{"compound": "cubic ZnBe₃Te₄", "space_group": "#215", "method": "r2SCAN+rVV10", "r2SCAN-BTE phonon thermal conductivity at 300 K, maximised over all directions [W/mK]": 26.14}
{"compound": "tetragonal Cu₂MgGeTe₄", "space_group": "#121", "method": "r2SCAN+rVV10", "ρ [g/cm³]": 5.44, "E_hull (compound itself excluded from the hull) [meV/atom]": 31, "cohesion energy [eV per atom]": 3.33}
{"compound": "orthorhombic TmCoGe₂", "space_group": "#63", "system": "(111) face, ISPIN = 1", "method": "r²SCAN", "surface energy per unit area [J/m²]": 1.25}
{"compound": "rhombohedral GaMoF₆", "space_group": "#148", "method": "r2SCAN+U", "remark": "the magnetic order is undecided", "magnetic moment [μB per atom]": 0.38}
{"compound": "monoclinic LiCaMgSiN₃", "space_group": "#12", "system": "(112̄) face", "method": "r²SCAN", "E_vac − E_VBM [eV]": 3.44}
{"compound": "monoclinic TiTa₂Nb₂", "space_group": "#12", "method": "PBEsol", "modulus of elasticity in shear [GPa]": 43, "Young modulus [GPa]": 119}
{"compound": "orthorhombic Mg₆GaGe₂", "space_group": "#71", "system": "gap: HSE06, wavelength: 365, period: 100, width: 30, height: 150", "method": "Meep, on PBEsol", "wire grid polarizer contrast ratio at 365 nm [dB]": 33.0, "transmittance of the wire-grid polariser at a wavelength of 365 nm [%]": 74}
{"compound": "Sn2O3", "space_group": "R-3", "method": "r²SCAN", "magnetic moment [μB per atom]": 0.00}
{"compound": "HP-Bi2O3", "space_group": "P31c", "method": "HSE06", "average volume per atom [Å3/atom]": 16.3, "measured": "Bi2O3 (P-421c): volume = 16.91 Å³/atom (diffraction)"}
{"compound": "Cu2ZnIn2S5", "space_group": "Cm", "method": "r²SCAN", "ion-clamped dielectric constant (r²SCAN)": 8.13}
{"compound": "V6SiC3", "space_group": "P21/m", "system": "wavelength: 633, thickness: 10", "method": "PBEsol, from the optical spectrum", "Drude plasma frequency [eV]": 2.63}
{"compound": "CdI2-type RhTe₂", "method": "Eliashberg theory (on r2SCAN's linear response, with PBEsol's spin-orbit correction)", "ξ_clean (r²SCAN, incl. spin-orbit coupling correction, if any) [nm]": 160, "λ⟨ω²⟩ (r2SCAN, with any SOC correction) [meV²]": 123, "ω_log (r2SCAN, with any SOC correction) [meV]": 9.0}
{"compound": "InZr3N2", "space_group": "P63/mmc", "system": "gap: HSE06", "method": "Meep, on r2SCAN", "reticle-induced offset in best focus between two pitches [nm]": 5.6, "dense-line contrast of the mask [%]": 97.0}
{"compound": "tetragonal Nb₈Tc", "space_group": "#139", "system": "(210) face", "method": "r²SCAN", "WF [eV]": 3.93}
{"compound": "Cu7Ag3", "space_group": "P4/mmm", "method": "r2SCAN+rVV10", "bulk elastic modulus [GPa]": 144}
{"compound": "orthorhombic Ca₃Cu₄Si₄", "space_group": "#71", "system": "(411) face", "method": "r²SCAN", "WF [eV]": 3.58}
{"compound": "triclinic Cu₂ZnSiTeSe₃", "space_group": "#1", "system": "temperature: 600, bands: hse06, carriers: electrons, doping: 19", "method": "AMSET without the carriers' screening of phonons (r2SCAN's bands fitted to HSE06's, with spin-orbit coupling)", "n-type Seebeck coefficient S (10¹⁹ cm⁻³, 600 K, AMSET) [uV/K]": -216, "maximum n-type power factor at 600 K (AMSET) [μW/(cm K²)]": 11.7, "peak n-type thermoelectric power factor S²σ at 600 K along the most favorable axis, from AMSET [μW/(cm K²)]": 17.5, "n-type power factor anisotropy at 600 K (AMSET, best-axis peak over worst-axis value at the same doping)": 2.5, "peak dimensionless figure of merit for electron carriers at 600 K with an assumed phonon thermal conductivity κ_ph": 0.48}
{"compound": "monoclinic ZnMnSi₂O₆", "space_group": "#15", "method": "r2SCAN+U", "bulk elastic modulus [GPa]": 98}
{"compound": "spinel ZnFe₂O₄", "space_group": "#227", "system": "temperature: 300", "method": "Boltzmann equation in r2SCAN+U", "remark": "without scattering by spins", "r2SCAN+U direction-averaged lattice thermal conductivity κ_L at 300 K [W/mK]": 19.84, "lattice thermal conductivity along the least conductive direction at 300 K (BTE, r2SCAN+U) [W/mK]": 19.84, "κ_L,max/κ_L,min at 300 K from the r²SCAN+U phonon BTE": 1.00, "measured": "thermal conductivity = 0.0406 W/(cm K) (ceramic, 293 K, sintered at 1300 C)"}
{"compound": "monoclinic Pb₇Bi₄Se₁₃", "space_group": "#12", "method": "Meep, on r2SCAN+rVV10 with the gap of HSE06", "wire grid polarizer contrast ratio at 193 nm [dB]": 8.0, "transmittance of the wire-grid polariser at a wavelength of 193 nm [%]": 23}
{"compound": "Dy2NiRuO6", "space_group": "P21/c", "method": "r²SCAN", "bulk elastic modulus [GPa]": 195}
{"compound": "Li3Sr3Zn", "space_group": "Imm2", "method": "r²SCAN", "ρ [g/cm³]": 2.38, "E_hull (compound itself excluded from the hull) [meV/atom]": 37, "DOS(E_F) [per eV per atom]": 0.71}
{"compound": "monoclinic RbIn₂As₂", "space_group": "#12", "method": "phonons alone in r2SCAN, at 300 K", "electron λ_mfp (300 K, r2SCAN, any SOC correction applied) [nm]": 7.0, "phonon contribution to the electrical resistivity at 300 K at the r2SCAN level, with any spin-orbit coupling (SOC) correction included [micro-ohm cm]": 64.01}
{"compound": "tetragonal Mg₂Au", "space_group": "#140", "system": "(332) face", "method": "r²SCAN", "WF [eV]": 3.80}
{"compound": "inverse spinel NiFe₂O₄", "space_group": "#74", "system": "temperature: 300", "method": "HSE06", "fractional four-phonon scattering rate Γ_4/Γ_tot of heat-carrying phonons at 300 K from the HSE06 Boltzmann transport equation (BTE) [%]": 4.2, "phonon mean free path at 50% cumulative lattice thermal conductivity at 300 K (BTE, HSE06) [nm]": 195.0}
{"compound": "Sr4Fe4O11", "space_group": "Cmmm", "method": "Meep, on r2SCAN with the gap of HSE06", "wire grid polarizer contrast ratio at 248 nm [dB]": 19.3, "transmittance of the wire-grid polariser at a wavelength of 248 nm [%]": 42}
{"compound": "monoclinic CsV₃O₈", "space_group": "#11", "method": "r2SCAN+rVV10", "r2SCAN-BTE phonon thermal conductivity at 300 K, maximised over all directions [W/mK]": 2.65}
{"compound": "rhombohedral Sc₆MoO₁₂", "space_group": "#148", "method": "r2SCAN+rVV10", "ΔE_f [eV per atom]": -3.56}
{"compound": "hexagonal ZnTi₄N₃", "space_group": "#194", "method": "r²SCAN", "fraction of the positive contribution to thermal expansion canceled by modes with negative Grüneisen parameters at 300 K (r2SCAN) [%]": 0.00, "fully quasi-harmonic mean linear thermal expansivity at T = 300 K computed with r2SCAN [ppm/°C]": 8.1}
{"compound": "hexagonal Ca(SH)Br", "space_group": "#186", "method": "an optimally tuned hybrid with spin-orbit coupling", "calculated electronic band gap [eV]": 6.95}
{"compound": "tetragonal Co₉Si₄B₂", "space_group": "#121", "method": "r²SCAN", "ΔE_f [eV per atom]": -0.34}
{"compound": "Zr2GeTe", "space_group": "R3m", "method": "r2SCAN+rVV10", "ρ [g/cm³]": 7.07, "E_hull (compound itself excluded from the hull) [meV/atom]": 19, "cohesion energy [eV per atom]": 5.60, "DOS(E_F) [per eV per atom]": 0.10}